DFT results

- Rb4CO2(C2O4)2 (space group P2/m, no. 10): HSE06 calculated direct gap Eg^dir 4.82 eV
- arsenic pentafluoride (space group I4/m, no. 87): HSE06 calculated direct gap Eg^dir 6.95 eV
- potassium hexafluoroiodate (space group R3, no. 146): HSE06 calculated direct gap Eg^dir 6.01 eV
- lithium carbonate (space group C2/m, no. 12): HSE06 calculated direct gap Eg^dir 7.11 eV; vs lab value: Li2CO3 (C2/c): optical gap = 7.5 eV (roughly, between 7.1 and 7.6 eV by the onset's assumed shape, at 295 K, by reflection electron energy loss spectroscopy)
- KClO4 (space group Pnma): HSE06 calculated direct gap Eg^dir 7.94 eV, volumetric mass density 2.42 g/cc, ΔE vs. competing phases 69 meV atom⁻¹; vs lab value: band gap = 6.0 eV (approximate value), density = 2.52 g/cm³ (orthorhombic)
- CsHg3SbO6 (space group R-3, no. 148): HSE06 calculated direct gap Eg^dir 3.37 eV
- KTaBr3Cl3 (space group R3m, no. 160): HSEsol calculated direct gap Eg^dir 3.02 eV, calculated band gap in the presence of spin-orbit coupling 2.88 eV, volumetric mass density 3.50 g/cc, ΔE vs. competing phases 13 meV atom⁻¹
- BaSrHf2N4 (space group P4mm, no. 99): HSE06 calculated direct gap Eg^dir 2.38 eV
- CdTeF6 (space group R-3, no. 148): HSE06 calculated direct gap Eg^dir 5.02 eV
- Cu2PdCl4 (space group C2/m, no. 12): HSEsol calculated direct gap Eg^dir 1.71 eV, volumetric mass density 4.31 g/cc, ΔE vs. competing phases 17 meV atom⁻¹
- Zn3N2 (space group Pn-3m): HSE06 calculated direct gap Eg^dir 0.13 eV, volumetric mass density 6.29 g/cc; vs lab value: Zn3N2 (Ia-3): optical gap = 1.52 eV (film, direct transition assumed, optical absorption); Zn3N2 (cubic D5_3 type, Ia-3): density = 6.22 g/cm³
- NaB2H7 (space group Pnn2): r²SCAN calculated direct gap Eg^dir 6.50 eV
- LuOF (space group R-3m): HSE06 calculated direct gap Eg^dir 6.94 eV
- double perovskite Ba2ScNbO6: r²SCANh calculated direct gap Eg^dir 4.07 eV, volumetric mass density 6.08 g/cc, ΔE vs. competing phases -92 meV atom⁻¹
- AgVF6 (space group P312, no. 149): r²SCAN+U calculated direct gap Eg^dir 1.25 eV
- MgPdBr6 (space group Pnn2): HSE06 calculated direct gap Eg^dir 1.80 eV
- NaLa2TaO6 (space group P2_1/c, no. 14): HSE06 calculated direct gap Eg^dir 5.86 eV
- Cs2CdF4 (space group I4/mmm, no. 139): HSE06 calculated direct gap Eg^dir 7.12 eV
- TlCdF3 (space group I4/mcm): PBE calculated direct gap Eg^dir 3.79 eV
- tetragonal RbCrF3 perovskite: r²SCAN calculated direct gap Eg^dir 1.61 eV
- LuBiF6 (space group P-6, no. 174): HSE06 calculated direct gap Eg^dir 7.21 eV
- LiNbN2 (space group Pnma, no. 62): HSE06 calculated direct gap Eg^dir 2.11 eV
- MnRuOCl4 (space group C2/m, no. 12): r²SCAN+U calculated direct gap Eg^dir 0.74 eV
- IrSeBr (space group Pnma, no. 62): r²SCAN+rVV10 calculated direct gap Eg^dir 1.41 eV
- NiCoF6 (space group P2/c, no. 13): r²SCAN+U calculated direct gap Eg^dir 0.81 eV
- Cs2GeI2Br2 (space group I4/mmm): HSE06 calculated direct gap Eg^dir 1.76 eV
- KAu3S2 (space group P-3m1, no. 164): r²SCAN calculated direct gap Eg^dir 2.26 eV
- Li2CrO3 (space group Fddd, no. 70): HSE06 calculated direct gap Eg^dir 2.57 eV
- Na3Sr9P7 (space group P-6, no. 174): HSE06 calculated direct gap Eg^dir 1.77 eV
- Zn3MnTe4 (space group R3m): r²SCAN calculated direct gap Eg^dir 1.82 eV
- TlCdIBr2 (space group I4/mcm): HSE06 calculated direct gap Eg^dir 2.33 eV
- magnesium hydroxychloride (space group P6_3mc, no. 186): HSE06 calculated direct gap Eg^dir 5.83 eV